* monoclinic Hf2TaSe4Te2 [C2/m], [010]–[001] shear strain: +2.25%: r2SCAN+D3(BJ) average nearest-neighbour interatomic distance 2.663 Å, minimum first-shell coordination distance d_min of Se 2.619 Å, largest Se–ligand distance in the first coordination shell 2.699 Å
* tetragonal CsTl2NbTe4 [I-42m]: DFT (PBEsol) mh* (harmonic average over directions) 0.445 m_e
* trigonal CdHg3Zn4Te8 [P3m1]: SOGGA (remark: doubtful: the gap is so narrow that the bands may be crossed or inverted) theoretical direct band gap 0.044 eV
* tetragonal zinc tantalate [P4_2/mnm], ε_biax = +1.5% in the (100) plane: DFT (r2SCAN) (remark: doubtful: two programs disagree under PBEsol) extinction coefficient k at 193 nm 1.461
* orthorhombic Ta3MoSe8 [Imm2]: r2SCAN+D3(BJ) formation energy -0.87 eV atom⁻¹
* UMn2Ge2 [I4/mmm]: hybrid DFT (HSE06) (remark: doubtful) V/N 19.5 Å^3/atom; vs experiment: volume 17.12 Å³/atom (diffraction)
* CsRbLi2GeO4 [P-1]: MACE-MPA-0+D3(BJ) (machine-learned potential) lowest zone-center optical phonon frequency (negative if imaginary) 55.43 1/cm
* hexagonal TiMo2TaS8 [P-6m2], uniaxially strained by -0.8% along [1-100]: r2SCAN+D3(BJ) N(E) within ~0.4 eV of EF 0.286 states/eV per atom, strain energy per atom 0.761 meV/atom, uniaxial stress (+ tensile, − compressive) -1.491 GPa
* B3 magnesium selenide: mBJ onset energy of strong light absorption (abs. coeff. 10/μm) 5.048 eV, reflectance at 589 nm 12.12 %, optical constant n at 589 nm 2.068, extinction coefficient k at 589 nm 0.000, optical constant n at 193 nm 2.906, extinction coefficient k at 193 nm 1.871; vs experiment: MgSe (rock salt, Fm-3m): refractive index 2.44 (at 589 nm)
* monoclinic Ni3Co7 [C2/m]: PET-OMat-S (machine-learned potential) V/N 10.8 Å^3/atom
* monoclinic BiTaSe4 [C2/m]: DFT (LDA) N(E) within ~0.2 eV of EF 0.204 states/eV per atom
* SrAlGeH [P3m1], +2% biaxial strain in the (10-10) plane: DFT (LDA) V/N 18.8 Å^3/atom
* cubic FeCu2Ga [Fm-3m], external pressure of 6 GPa: DFT (PBEsol) V/N 11.7 Å^3/atom
* monoclinic Lu2Pd5PtSi [Cm]: DFT (r2SCAN) N(E) within ~0.2 eV of EF 0.275 states/eV per atom
* Ti6NO [R-3]: SevenNet-l3i5 (machine-learned potential) lowest zone-center optical phonon frequency (negative if imaginary) 118.9 1/cm
* tetragonal LaCoZn6 [P4/mmm]: HSE03 (remark: not the ground state) N(E) within ~0.2 eV of EF 0.445 states/eV per atom, degree of spin polarisation around EF -4.96 %, maximum spin magnetic moment on a single atom 2.021 μ_B
* rhombohedral BaLa2Ir [R-3m]: DFT (r2SCAN) N(E) within ~0.2 eV of EF 0.876 states/eV per atom
* orthorhombic Si2CN4 [Aea2]: hybrid DFT (HSE06) theoretical direct band gap 5.864 eV, mh* (harmonic average over directions) 1.872 m_e
* trigonal NiPt3O8 [P-3m1], ε_biax = +2.25% in the (0001) plane: r2SCAN+rVV10 strain along the (0001) plane normal -2.898 %
* monoclinic AuCuSnTe3 [P2_1/m]: vdW-DF2 N(E) within ~0.4 eV of EF 0.467 states/eV per atom
* BaSiP2O8 [C2/m], -2.4% biaxial strain in the (001) plane: DFT (PBEsol) V/N 12.0 Å^3/atom
* rhombohedral LiYTi2O6 [R3]: r2SCAN+rVV10 (remark: doubtful: it includes the strain energy of another functional's geometry) formation energy -3.39 eV atom⁻¹
* cubic CsVCl6 [F-43m]: rev-vdW-DF2 theoretical band gap 1.01 eV
* monoclinic Cr3Pd7 [C2/m], FM: OFR2 N(E) within ~0.4 eV of EF 1.114 states/eV per atom, degree of spin polarisation around EF 59.25 %, maximum spin magnetic moment on a single atom 3.309 μ_B
* monoclinic Cd3Be3Se2Te4 [Cm]: DFT (r2SCAN) V/N 26.5 Å^3/atom
* cubic SrSnO3 [Pm-3m], +3% biaxial strain in the (111) plane, other dimensions held: hybrid DFT (HSE06) average nearest-neighbour interatomic distance 2.237 Å, minimum first-shell coordination distance d_min of Sr 2.900 Å, largest Sr–ligand distance in the first coordination shell 2.957 Å
* orthorhombic Cr2OTeCl2 [Pmmn], external pressure of 1 GPa: DFT (PBEsol) magnetization M 1.08 μB/atom
* tetragonal CClSb [I4mm], external pressure of 1.5 GPa: rVV10 mh* (harmonic average over directions) 0.827 m_e, elastic tensor component C11 13.85 GPa, elastic tensor component C12 18.91 GPa, elastic tensor component C13 6.14 GPa, elastic tensor component C33 50.31 GPa
* 2H-tantalum(IV) sulfide: r2SCAN+D3(BJ) N(E) within ~0.2 eV of EF 0.759 states/eV per atom
* cubic Mn3Sn [Fm-3m]: DFT (PBEsol) (remark: not the ground state) formation energy 0.25 eV atom⁻¹
* Al2V3Mo2 [C2/m], on the lattice of Hf2V3Mo2: r2SCAN+SOC N(E) within ~0.2 eV of EF 0.732 states/eV per atom
* tetragonal CaTiIrAl [P4_222]: DFT (PBEsol) V/N 16.8 Å^3/atom